Computed values

- SiB$_6$ (silicon hexaboride) (Pm-3m): rVV10 a-axis length 4.145 Å [observed: a = 4.13 Å (diffraction)]